Formula; Space group; Case; experiment; Functional; Result
hexagonal Co8Y3Ge; P6_3/mmc, no. 194; compare: mixture; -; DFT-PBEsol; "GGA-PBEsol atomic volume 14.08 Å^3/atom; E_form at the PBEsol level -0.261 eV atom⁻¹; largest magnetic moment on any atom in GGA-PBEsol 1.42 μB"
orthorhombic HfPbO3; Pbam, no. 55; compare: mixture; volume 14.12 Å³/atom (diffraction); DFT-PBEsol; "GGA-PBEsol atomic volume 13.92 Å^3/atom; E_form at the PBEsol level -2.571 eV atom⁻¹"
skutterudite NiP3; -; compare: mixture; volume 14.92 Å³/atom (diffraction), formation enthalpy -157.8 kJ/mol, or -0.4089 eV/atom (298 K, relative to white phosphorus); DFT-PBEsol; "GGA-PBEsol atomic volume 14.47 Å^3/atom; E_form at the PBEsol level -0.409 eV atom⁻¹"
Mn3AlC; Pm-3m; compare: mixture; -; DFT-PBEsol; "GGA-PBEsol atomic volume 10.57 Å^3/atom; E_form at the PBEsol level -0.178 eV atom⁻¹; largest magnetic moment on any atom in GGA-PBEsol 1.15 μB"